DFT results

Sr2Sc2(B2O5)(BO3)2 (P-1, #2), (102) surface, outermost layer O, subsurface O and 2 O / r2SCAN meta-GGA / filled surface states above valence top: 0.34 eV / empty surface states below conduction bottom: 0.17 eV / tensile surface stress averaged over directions: 0.8 N/m
SrIn2Se4 (Fddd, #70), V_{Sr}, site 8b at 0.12 0.12 0.62 / r2SCAN+rVV10 with HSE06 band edges / emission width at 300 K (electron capture at charge -1): 0.37 eV
La2ScAlO6 (P21/c, #14), Si_{Al}, in the growth that favours it most / r2SCAN with HSE06 band edges (remark: further charges may be stable) / formation energy with Fermi level at valence band top (charge +1): -3.24 eV / formation energy with Fermi level at valence band top (charge 0): 1.79 eV
AgBiF4 (P4/mmm), O on F's site, in the growth that favours it most / r2SCAN with HSE06 band edges (remark: further charges may be stable) / formation energy with Fermi level at valence band top (charge 0): 1.47 eV / formation energy with Fermi level at valence band top (charge -1): 3.16 eV
calcium pyroselenite (Pbca, #61), Na_{Ca} / r2SCAN with HSE06 band edges / transition level above valence band (0/-1): 1.17 eV / transition level below conduction band (0/-1): 3.73 eV
LaCoAsN (P4/nmm, #129), (101) surface, outermost layer La, subsurface Co / r2SCAN meta-GGA / moment within spheres of topmost atoms (Co): 1.27 μB
A-lanthanum sesquioxide, O_{i}-H_{i} / HSE06 hybrid DFT (remark: the host may rearrange around H_i–O_i(-3); H_i–O_i(-3) may not be converged) / binding energy (positive if they attract) (Fermi level at the conduction band's bottom): 0.22 eV
Mg3ZnSe4 (P-43m, #215), (110) surface, outermost layer MgZnSe2, subsurface Mg2Se2, from the bulk band edges / HSE06 hybrid DFT / ionization potential: 6.89 eV
Ba0.25Ca0.75Al4 (I4/mmm, #139), random mixed crystal / r2SCAN meta-GGA / mixing energy: 4.7 meV/atom / interaction parameter: 0.126 eV per shared site / density: 2.64 g/cm³ / volume above Vegard's law: 0.0 %
C6H8Cl2O4Pb2 (P21/c, #14), (001) surface, outermost layer Cl (out of HOCl), subsurface PbH (out of PbHCO), a half-occupied layer of H, HCl (out of HOCl), O (out of HOCl), a half-occupied layer of H, CO (out of PbHCO), C, C, C, C, PbHCO, 2 H, HOCl, HO (out of HOCl) and 2 H, from the bulk band edges / HSE06 hybrid DFT / ionization potential: 7.89 eV
La2O2Se (P-3m1), (0001) surface, ending in O over La, from the bulk band edges / r2SCAN meta-GGA / electron affinity: 1.82 eV
HfZrO4 (Pc), F on O's site next to Sr on Hf's site, an ordered alloy / HSE06 hybrid DFT (remark: the host may rearrange around F_O–Sr_Hf(+1)) / binding energy (positive if they attract) (F_O(+1) + Sr_Hf(0) → F_O–Sr_Hf(+1)): 0.51 eV
WMo5Al2 (P-4m2, #115), (101) surface, outermost layer a half-occupied layer of Al, subsurface 2 Mo / r2SCAN meta-GGA / work function: 4.45 eV
MgB2C2 (Cmce, #64), P_{C}, site 8f at 0 0.08 0.77 / r2SCAN with HSE06 band edges / unpaired electrons (charge +1): 0.00 / unpaired electrons (charge 0): 1
Pb0.233In0.767Te (Fm-3m, #225), random mixed crystal / r2SCAN+rVV10 / mean nearest neighbour distances (Pb–Te): 3.19 Å / mean nearest neighbour distances (In–Te): 3.12 Å
o-hafnium(IV) oxide (Pca21, #29), Si_{Hf}-Sc_{Hf} / r2SCAN meta-GGA (remark: the host may rearrange around Sc_Hf–Si_Hf(+2); the host may rearrange around Sc_Hf(+1)) / binding energy (positive if they attract) (Sc_Hf(+1) + Si_Hf(+1) → Sc_Hf–Si_Hf(+2)): 0.17 eV
LiInNb3Cl9 (P-1), (001) surface, ending in Cl over In and Cl / r2SCAN meta-GGA / tensile surface stress averaged over directions: -0.2 N/m
NaErSe2 (R-3m), (10-14) surface, ending in Se over NaEr, from the bulk band edges / HSE06 hybrid DFT (remark: 4f levels left out) / electron affinity: 2.79 eV
TiNbC2 (R-3m, #166), (10-11) surface, outermost layer C, subsurface Nb / r2SCAN meta-GGA / work function: 5.23 eV
Cu3Au-type Ni3Pt, (110) surface, outermost layer a half-occupied layer of Ni, subsurface NiPt / r2SCAN meta-GGA / moment within spheres of topmost atoms (Ni): 0.94 μB / moment within spheres of topmost atoms (Pt): 0.35 μB
sodium zinc orthophosphate (P21/c, #14), O_{i} / r2SCAN with HSE06 band edges / unpaired electrons (charge +1): 1 / unpaired electrons (charge 0): 0.00 / unpaired electrons (charge -1): 1 / unpaired electrons (charge -2): 0.00
YGG garnet, Zr_{Y}, in the growth that favours it most / r2SCAN with HSE06 band edges (remark: further charges may be stable) / formation energy with Fermi level in mid gap: -0.41 eV
BaAg2O2 (I41/amd, #141), V_{Ag} / r2SCAN with HSE06 band edges / unpaired electrons (charge +1): 0.00 / unpaired electrons (charge 0): 1 / unpaired electrons (charge -1): 0.00
BiTiSbO6 (P-31c, #163), (10-10) surface, outermost layer a half-occupied layer of Bi2O4, subsurface TiSb, from the bulk band edges / r2SCAN meta-GGA / ionization potential: 5.88 eV
AgAuP3 (C2/m, #12), (111) surface, outermost layer a half-occupied layer of Ag, subsurface P, from the bulk band edges / HSE06 hybrid DFT / electron affinity: 4.55 eV
Zn4MnS5 (Cm, #8), (010) surface, outermost layer Zn4MnS5, subsurface Zn4MnS5, from the bulk band edges / HSE06 hybrid DFT / electron affinity: 3.33 eV
NiRu2Ga3 (Cmmm, #65), (010) surface, outermost layer Ga, subsurface Ru / r2SCAN meta-GGA / surface energy: 1.70 J/m2
rhombohedral BaBiO3 (R-3) / r2SCAN meta-GGA / volume: 16.6 Å³/atom [lab value: volume 16.52 Å³/atom (diffraction)]
LaNiRuSi2 (I-4m2, #119), (101) surface, outermost layer Si, subsurface Ru and, on the other side, outermost layer Si, subsurface Ni / r2SCAN meta-GGA / mean surface energy: 1.68 J/m² / mean tensile surface stress averaged over directions: 2.1 N/m
ε-diiron nitride, dilute Si impurity / r2SCAN meta-GGA (remark: it replaces Fe) / heat of solution at saturation: 3.20 eV / change of volume: 1.9 Å³ per solute atom
Ge2Te3 (R-3m, #166) / r2SCAN+rVV10 / formation energy: -0.01 eV/atom
Gd0.625Y0.375VO3 (Pnma, #62), random mixed crystal / HSE06 hybrid DFT / calculated band gap: 2.37 eV